Computed values

Formula & Space group & Case & Theory & Remark & Result & measured \\
\hline
Ga$_2$InAl$_3$N$_6$ & P1, #1 & neutral N vacancy defect (site 4 of 6), cell size N$_{atoms}$ = 36 & GGA-PBE & - & average outward relaxation of the first-neighbor shell around the defect -0.060 Å; largest atomic shift in the host crystal 0.217 Å & - \\
ordered Ge$_{1.5}$Si$_{1.5}$N$_4$ & Pm, #6 & Al at the Ge position (site 3 of 3), substitution level 1/6 & r²SCAN & doubtful: it includes the strain energy of another functional's geometry & ΔE$_{sub}$ -1.30 eV & - \\
TiIrSi2 & P21/m & - & PET-OMat-S (machine-learned potential) & - & wavenumber of the lowest-lying optical phonon at the Brillouin zone centre (negative if imaginary) 98.91 cm⁻¹ & - \\
Ti$_2$LaKO$_6$ & Amm2, #38 & P at the O position (site 1 of 3), P doping level: 8.33% & B3LYP & doubtful & total magnetic moment per cell 0.500 Bohr magnetons; largest on-site spin moment 0.186 Bohr magnetons & - \\
rock-salt ScP & Fm-3m & - & LDA & - & density of states within about 0.4 eV of the Fermi energy 0.148 states/eV per atom & - \\
AlInO$_3$(10-10) slab & P6$_3$/mmc, #194 & 8.5-Å-thick slab & GGA-PBEsol & - & γ$_{surf}$ 1.05 J/m2 & - \\
ordered ZnTe$_{0.5}$Se$_{0.5}$ & P-4m2, #115 & Cl at the Te position, substitution level 1/8 & r²SCAN & - & calculated max. energy gap near E$_F$ 1.362 eV; calculated energy gap between occupied and unoccupied states 0.000 eV & undoped ZnTe0.5Se0.5 (alloy, F-43m): band gap = 2.3 eV \\
InScGeSiO$_7$ & P1, #1 & - & SevenNet-0+D3(BJ) (machine-learned potential) & - & polycrystalline transverse sound velocity 3.385 km/s; Θ$_D$ (elastic) 488.1 K & - \\
rock-salt CaTe & Fm-3m & (110) surface, 8.9 Å film & LDA & - & calculated lowest direct bandgap 1.619 eV & - \\
RuCuAl2 & P4/mmm & neutral Ru-on-Cu antisite, 32-atom cell, from the pure elements & PET-MAD-S 1.6 (machine-learned potential) & - & defect formation energy -1.01 eV & - \\
zinc-blende CdSe & F-43m & Cu substituting for Cd, 1 in 16 & PET-OMat-S (machine-learned potential) & - & ΔE$_{sub}$ 1.31 eV & - \\
SnCu$_2$S$_3$(010) slab & Cc, #9 & 11.4-Å-thick slab & PBE+D3 & doubtful: it includes the strain energy of another functional's geometry & γ$_{surf}$ 0.71 J/m2 & - \\
PbBr$_2$ & R-3m, #166 & two-dimensional (2D) nanosheet, 5 monolayers & HSE & - & calculated energy band gap 3.41 eV & bulk PbBr2 (Pnma): optical gap = 3.93 eV (8 K, two-photon excitation spectroscopy) \\
CoNiB$_2$ & P2$_1$/m, #11 & - & LDA & doubtful: it includes the strain energy of another functional's geometry & ΔH$_f$ -0.39 eV atom⁻¹ & - \\
Pb2SeSO6 & - & sheet & MACE-MPA-0 (machine-learned potential) & doubtful: the cell and its end members may not have kept one structure & E$_{mix}$ (reference: PbSeO$_3$ and PbSO$_3$ sheets of the same type) 1.759 meV per atom & - \\
B$_4$P$_3$N & P-43m, #215 & - & PET-MAD-S 1.6 (machine-learned potential) & - & K$_0$ 190 GPa & - \\
MoSTe & - & Bi at the Te position in a sheet, substitution level 1/12 & r²SCAN & doubtful & vacuum work function 5.95 eV & - \\
Be4ReGa & F-43m & Li substituting for Ga, 1 in 8 & GGA-PBE & doubtful: it includes the strain energy of another functional's geometry & ΔE$_{sub}$ 0.63 eV & - \\
SnTiS$_4$ & P-3m1, #164 & Cl at the S position (next to 3 Sn), Cl doping level: 25% & r²SCAN & - & calculated energy gap between occupied and unoccupied states 0.000 eV & - \\
NiAgCu2 & I-4m2 & (100) surface, 7.4 Å film & r²SCAN & - & average nearest-neighbor distance ⟨d$_{NN}$⟩ 2.515 Å; geometric slab thickness excluding atomic radii 5.923 Å; minimum distance between any two atoms 2.478 Å & - \\
AgPt(11-20) slab & P-6m2, #187 & 8.4-Å-thick slab & PBEsol+SOC & - & density of states within about 0.2 eV of the Fermi energy 0.639 states/eV per atom & - \\
Ga$_2$AlPAs$_2$ & P1, #1 & - & GGA-PBEsol & - & average bond length from Al to its 4 closest atoms 2.425 Å & - \\
IrMnB$_4$(110) slab & Pmm2, #25 & 4.8-Å-thick slab & GGA-PBE & doubtful & vacuum work function 5.22 eV & - \\
WC-type NbN(11-20) slab & P-6m2, #187 & 8.8-Å-thick slab & GGA-PBE & - & density of states within about 0.2 eV of the Fermi energy 0.552 states/eV per atom & - \\